DFT results

FePd<sub>2</sub>Cu (No. 69)
functional: PBEsol+SOC
magnetic moment per atom: 0.94 Bohr magnetons per atom

LaCr<sub>2</sub>Ge<sub>2</sub>C (No. 123)
functional: DFT (PBEsol)
magnetic moment per atom: 0.17 Bohr magnetons per atom

Fe4PtNi (Cmmm)
functional: MVS
magnetic moment per atom: 2.09 Bohr magnetons per atom

Mn<sub>2</sub>Pb<sub>3</sub>Se<sub>2</sub>Te<sub>3</sub> (No. 160)
functional: r2SCAN+rVV10
remark: not the ground state
magnetic moment per atom: 1.00 Bohr magnetons per atom

1T-VS<sub>2</sub>, +1.12% shear deformation between [11-20] and [0001]
functional: HSE12
magnetic moment per atom: 0.33 Bohr magnetons per atom

NaAgFeBr<sub>4</sub> (No. 10)
functional: hybrid DFT (HSE06)
magnetic moment per atom: 0.57 Bohr magnetons per atom

WIrTiAl (No. 216), lattice fixed to that of NbIrTiAl
functional: MS2
magnetic moment per atom: 0.38 Bohr magnetons per atom

MnPtNi4 (Cmmm), -1.5% uniaxial strain along [100]
functional: HSE12s
magnetic moment per atom: 1.44 Bohr magnetons per atom

MoFeCoSi (No. 216)
functional: DFT (LDA)
magnetic moment per atom: 0.62 Bohr magnetons per atom

AgNi2VS4 (P-42m), -1.2% uniaxial strain along [110]
functional: optB86b-vdW
magnetic moment per atom: 0.21 Bohr magnetons per atom

PrAgGa<sub>2</sub>Al (No. 119)
functional: PBEsol+SOC
magnetic moment per atom: 0.44 Bohr magnetons per atom

CoCu2In (P4/mmm), on the lattice of PdCu2In
functional: DFT (PBEsol)
magnetic moment per atom: 0.13 Bohr magnetons per atom

Ba2VO4 (I4/mmm)
functional: r2SCAN+rVV10
magnetic moment per atom: 0.14 Bohr magnetons per atom

L12 FePt3 (Pm-3m), -0.8% biaxial strain in the (001) plane
functional: MVS
remark: not the ground state
magnetic moment per atom: 1.27 Bohr magnetons per atom
observed: unstrained Fe0.25Pt0.75 (alloy, Fm-3m): saturation moment per atom = 0.94 μB (4.2 K, magnetization)

Rb<sub>2</sub>CrF<sub>5</sub> (No. 123), +1.5% biaxial strain parallel to (001)
functional: HSE03
magnetic moment per atom: 0.00 Bohr magnetons per atom

MgNi<sub>2</sub>Ga (No. 123), lattice fixed to that of MgPd<sub>2</sub>Ga
functional: DFT (PBEsol)
magnetic moment per atom: 0.00 Bohr magnetons per atom